| Formula | Symmetry | Case | Functional | Remark | Calculated smallest direct gap [eV] | measured |
|---|---|---|---|---|---|---|
| α-LiAlO2 | - | - | LDA | - | 6.934 | - |
| ordered AlSe0.5S0.5 | P-6m2, No. 187 | - | HSE06 | - | 3.223 | - |
| KI | P63/mmc | at 2 GPa | PBE | - | 4.050 | KI (rocksalt, Fm-3m) at ambient pressure: band gap = 6.3 eV (80 K, direct, Γ15(3/2)-Γ1 interband threshold, optical absorption) |
| PbSrF4 | R-3m | - | PW91 | - | 4.976 | - |
| AgCu5I6 | Pm, No. 6 | - | HSE06+D3(BJ) | - | 2.505 | - |
| HfSn3O8 | Pm | +1.6% uniaxial strain along [100] | LDA | - | 2.155 | - |
| ordered Ge0.25Si0.75O2 | Immm, No. 71 | - | PBE0@PBE | - | 6.660 | - |
| t-Se | - | -1% (11-20) biaxial strain | r2SCAN+D3(BJ) | - | 0.776 | unstrained Se (P3221): smallest direct gap = 1.95 eV (at an unstated temperature) |
| rutile SnO2 | - | - | PBE+D3(BJ) | - | 0.944 | band gap = 3.6 eV (bulk) |
| BeLa2Sb2Te | P-6m2 | at 6 GPa | PBE | doubtful: the gap is so narrow that the bands may be crossed or inverted | 0.451 | - |
| PbZnS2 | P3m1, No. 156 | - | r2SCAN | - | 1.832 | - |
| ordered PbS0.4Te0.6 | I4/mmm, No. 139 | - | HSEsol | - | 0.574 | - |
| InI | Cmcm, No. 63 | P = 3 GPa | HSE06@PBE | - | 1.318 | - |
| ordered Ge0.5Si0.5O2 | P6_3, No. 173 | +3% [0001] uniaxial strain, lateral dimensions fixed | PBEsol | - | 4.207 | - |
| Sr2TiSnO6 | I4/m, No. 87 | uniaxial [001] strain of +3% | PW91 | - | 2.772 | - |
| GaBAs2 | P-4m2 | on the lattice of AlBAs2 | PBE | - | 0.617 | - |
| wurtzite AlN | P6_3mc, No. 186 | - | HSE06@PBE | - | 5.388 | band gap = 6.19 eV (7 K) |
| LiCoO2 | P63mc | - | PBE | - | 1.149 | - |
| CaPbHf2O6 | Amm2, No. 38 | - | PBE0@PBE | - | 5.183 | - |
| Na3P | Fm-3m, No. 225 | - | HSEsol | - | 1.314 | - |
| SnGeSb4Te8 | - | free-standing 2D crystal | HSE06 | - | 1.024 | - |
| WMoSSe3 | P3m1 | - | LDA | - | 1.111 | - |
| WSSe | - | free-standing 2D crystal, +0.8% equibiaxial in-plane strain | GFN1-xTB (tight binding) | - | 1.972 | - |
| hexagonal GaN | - | - | PBEsol | - | 1.901 | band gap = 3.4 eV (wurtzite, at Γ) |